First-principles data

At the MACE-MPA-0 (machine-learned potential) level, the indium aluminum nitride In5AlN6 (R3) shows a V/N of 15 Å³/atom.

At the DFT (LDA) level, Tl4HfSnF12 (P-3m1) shows a V/N of 16 Å³/atom.

At the MS2 level, ordered CdTe0.25Se0.25S0.5 (Cm) shows a V/N of 28 Å³/atom.

According to SevenNet-0 (machine-learned potential), NaBaHfBiO6 (P4/nmm) has a V/N of 15 Å³/atom.

According to DFT (LDA), RuFe3C4 (R3) (-0.75% biaxial strain in the (11-20) plane) has a V/N of 8 Å³/atom.

At the DFT-PBE level, MgGeN2 (magnesium germanium nitride) (P3m1) (-0.5% biaxial strain in the (0001) plane) shows a V/N of 12 Å³/atom.

At the PET-OMat-S (machine-learned potential) level, CrMn2ScN (P4/mmm) shows a V/N of 12 Å³/atom.

According to MACE-MPA-0 (machine-learned potential), ordered Mg0.25Zn0.75Se0.5Te0.5 (Pm) has a V/N of 28 Å³/atom.

When GaN (P63mc) is measured, the volume is 11.52 Å³/atom (diffraction). At the DFT-PBE level, wurtzite gallium nitride (P63mc) shows a V/N of 12 Å³/atom.

According to DFT-r2SCAN, the tantalum tungsten silicide TaWSi2 (Pmmm) (at 3 GPa) has a V/N of 15 Å³/atom.

According to DFT-r2SCAN, ZnGeTi2O6 (R3) (-3% biaxial strain in the (0001) plane) has a V/N of 11 Å³/atom.

According to PET-OMAD-S (machine-learned potential), the lanthanum lutetium aluminum oxide LaLuAl2O6 (R32) (+3% biaxial strain in the (0001) plane) has a V/N of 11 Å³/atom.

At the DFT (LDA) level, the calcium lead platinum oxide CaPbPt3O8 (R3m) shows a V/N of 13 Å³/atom.

At the DFT-PBEsol level, the hafnium molybdenum carbide HfMoC2 (P4/mmm) shows a V/N of 11 Å³/atom.

According to DFT-PBEsol, PdNiGeSi (Pmn21) has a V/N of 14 Å³/atom.

At the optB88-vdW level, ordered WSe1.5S0.5 (Cm) (-1.5% biaxial strain in the (100) plane) shows a V/N of 20 Å³/atom.

According to DFT-PBE, the magnesium zinc oxide MgZn2O3 (P3m1) (P3m1 order with 33% unlike pairs) has a V/N of 12 Å³/atom.

At the rSCAN level, the sodium lanthanum hafnium oxide NaLaHf2O6 (Fm-3m) shows a V/N of 13 Å³/atom.

At the PET-OMAD-S (machine-learned potential) level, the nickel indium antimonide Ni2InSb (Pmn21) (+0.75% uniaxial strain along [010]) shows a V/N of 16 Å³/atom.

According to MACE-MPA-0+D3(BJ) (machine-learned potential), MgSnO3 (R32) has a V/N of 11 Å³/atom.

At the vdW-DF-C09 level, cubic perovskite SrFeO3 (Pm-3m) shows a V/N of 11 Å³/atom.

According to DFT (LDA), the cobalt copper antimonide Co3Cu3Sb2 (P4mm) (remark: doubtful) has a V/N of 13 Å³/atom.

According to DFT (LDA), SnOS (P4/nmm) has a V/N of 15 Å³/atom.

According to SCAN, intermetallic RhCu (P-6m2) (-1% biaxial strain in the (0001) plane) has a V/N of 13 Å³/atom.

At the r²SCAN+D3(BJ) level, ordered WVS2.5Te1.5 (Cm) (-1.2% biaxial strain in the (100) plane) shows a V/N of 20 Å³/atom.

At the DFT-PBEsol level, WMo (R3) (-1.2% biaxial strain in the (10-10) plane) shows a V/N of 16 Å³/atom.

According to DFT (LDA), NbSi3C2Ge2 (P3m1) has a V/N of 15 Å³/atom.

According to MACE-MPA-0 (machine-learned potential), ordered Ta0.5Nb1.5CN (R-3m) (+1.6% biaxial strain in the (0001) plane) has a V/N of 11 Å³/atom.

At the rev-vdW-DF2 level, ordered PbS0.5Se0.5 (R-3m) shows a V/N of 28 Å³/atom.

Experiment gives Rh (Fm-3m) a volume of 13.75 Å³/atom (diffraction). According to DFT-PBE, hcp rhodium (P63/mmc) has a V/N of 14 Å³/atom.

According to rev-vdW-DF2, the lead zinc selenide PbZnSe2 (P-6m2) (at 1 GPa) has a V/N of 30 Å³/atom.

At the MACE-MPA-0 (machine-learned potential) level, ScAl7N8 (Cm) shows a V/N of 11 Å³/atom.